compound  space group  case  functional  remark  result  expt.
Ba₃ZrTi₂O₉  Amm2, no. 38  -  r2SCAN meta-GGA  -  maximum first-shell Zr–neighbour separation r_max 2.127 angstrom  -
A15 Nb₃Sn  Pm3̄n, no. 223  (110) biaxial strain, ε = -3%  HSE06 hybrid DFT  -  computed band gap Eg 0.0 eV  unstrained Nb3Sn (A15, Pm-3n): band gap 0 eV (a metal, no gap)
LiGaCl₄  I4̄, no. 82  under an applied pressure of 1 GPa  HSE06 hybrid DFT  doubtful: two programs disagree under PBEsol  lattice constant c 10.21 angstrom; mean NN distance 2.211 angstrom; minimum first-shell distance around Ga 2.183 angstrom; maximum first-shell Ga–neighbour separation r_max 2.183 angstrom; volumetric strain -13.61 %  -
ZrW₂C₂  Immm, no. 71  -  r2SCAN+SOC  -  volume 13 A^3/atom  -
cubic LaAlO₃  -  under biaxial strain of +2% in the (001) plane, other dimensions fixed  HSE06@PBE  -  computed band gap Eg 4.9 eV  unstrained LaAlO3 (amorphous): band gap 5.6 eV
C8H6Br4  P-1  at 6 GPa  DFT-LDA  -  volume 11 A^3/atom  C8H6Br4 (P-1) at ambient pressure: volume 14.70 Å³/atom (100 K, diffraction)
TiAu₆Sn  C2/m, no. 12  (001) biaxial strain, ε = +0.75%  r2SCAN meta-GGA  -  maximum first-shell Au–neighbour separation r_max 3.118 angstrom; out-of-plane strain normal to (001) -1.311 %  -
TiTa₄  Fmmm, no. 69  -  r2SCAN meta-GGA  -  mean density of states in a window of roughly ±0.2 eV centred on EF 1.426 states/eV per atom  -
TaRhPtZn  I-4m2  -  PET-OMat-S (machine-learned potential)  -  volume 15 A^3/atom  -
LaTiAl₂O₆  P4/mmm, no. 123  -  SevenNet-l3i5 (machine-learned potential)  -  volume 10 A^3/atom  -
Nb₈Au  I4/mmm, no. 139  -  SevenNet-0 (machine-learned potential)  -  formation enthalpy 0.0 eV atom⁻¹  -
L12 PdCu3  Pm-3m  -  PET-MAD-S 1.6 (machine-learned potential)  -  Hill-averaged shear modulus GH 54.51 GPa; VRH Young's modulus 144.4 GPa; stiffness matrix element C11 177.2 GPa; stiffness matrix element C12 117.1 GPa; stiffness matrix element C44 81.11 GPa; Poisson's ratio (Voigt–Reuss–Hill average) 0.325  -